Simulation summary

| Compound | Space group | System | Method | Remark | Atomic volume [Å^3/atom] | expt. |
|---|---|---|---|---|---|---|
| rhombohedral ordered GaP$_{0.2}$As$_{0.8}$ | #160 | - | PBEsol | - | 22.1 | - |
| wurtzite MgSe | P63mc | - | PET-OMat-S (machine-learned potential) | - | 26.9 | - |
| rhombohedral HgZnSSe | #160 | -1.5% biaxial strain in the (0001) plane | PBEsol | - | 23.4 | - |
| trigonal TiCr$_3$Al$_2$C$_2$ | #156 | -1.2% uniaxial strain along [11-20] | PBEsol | - | 11.3 | - |
| HfTi4Se10 | P-3m1 | -2.4% biaxial strain in the (0001) plane | optB88-vdW | - | 22.4 | - |
| α-stannous oxide | #129 | +3.6% biaxial strain in the (001) plane | r²SCAN+rVV10 | - | 17.9 | unstrained SnO (P4/nmm): volume 17.48 Å³/atom (diffraction) |
| VAlO3 | R-3 | - | MACE-MPA-0 (machine-learned potential) | - | 9.6 | - |
| orthorhombic CaMgCrO$_4$ | #42 | - | SevenNet-0 (machine-learned potential) | not the ground state | 11.5 | - |
| cubic Pd$_2$AuHg | #225 | - | vdW-DF-cx | - | 16.6 | - |
| orthorhombic PbSiC$_2$ | #25 | at 1 GPa | rev-vdW-DF2 | - | 15.5 | - |
| rhombohedral GaAlO$_3$ | #161 | -3% biaxial strain in the (0001) plane | PBE | - | 9.0 | - |
| monoclinic InGaNAs | #6 | -1% uniaxial strain along [010] | PET-OMat-S (machine-learned potential) | - | 19.3 | - |
| SnGe2N4 | Imma | - | PBE | - | 11.4 | - |
| AlB2-type vanadium diboride | - | - | PBEsol | - | 7.7 | volume 7.82 Å³/atom (diffraction) |
| In3GaSe4 | P3m1 | -1% uniaxial strain along [0001] | LDA | - | 27.0 | - |
| rhombohedral ordered InP$_{0.25}$As$_{0.75}$ | #160 | -2.4% uniaxial strain along [11-20] | r²SCAN | - | 27.5 | - |
| fluorite-type nickel disilicide | - | -2% uniaxial strain along [001] | revPBE | - | 13.7 | unstrained NiSi2 (Fm-3m): volume 13.17 Å³/atom (diffraction) |
| rhombohedral HfZr$_2$TiSe$_8$ | #160 | at 6 GPa | MACE-MPA-0 (machine-learned potential) | - | 20.2 | - |
| monoclinic BiSbAs$_2$O$_8$ | #6 | +1% uniaxial strain along [001] | rVV10 | - | 15.2 | - |
| cubic Eu$_3$In$_3$Bi$_4$ | #220 | - | PBE+U | - | 34.1 | - |
| Mg6SSe5 | R3 | - | SevenNet-l3i5 (machine-learned potential) | - | 26.3 | - |
| hexagonal Zn$_2$InGaO$_5$ | #194 | +3% biaxial strain in the (0001) plane | SevenNet-l3i5 (machine-learned potential) | - | 12.6 | - |
| rock salt aluminium antimonide | - | - | LDA | - | 22.6 | AlSb (F-43m): volume 28.86 Å³/atom (diffraction) |
| rock-salt NbC | Fm-3m | at 3 GPa | CHGNet 0.3.0 (machine-learned potential) | - | 11.3 | NbC (Fm-3m) at ambient pressure: volume 11.16 Å³/atom (diffraction) |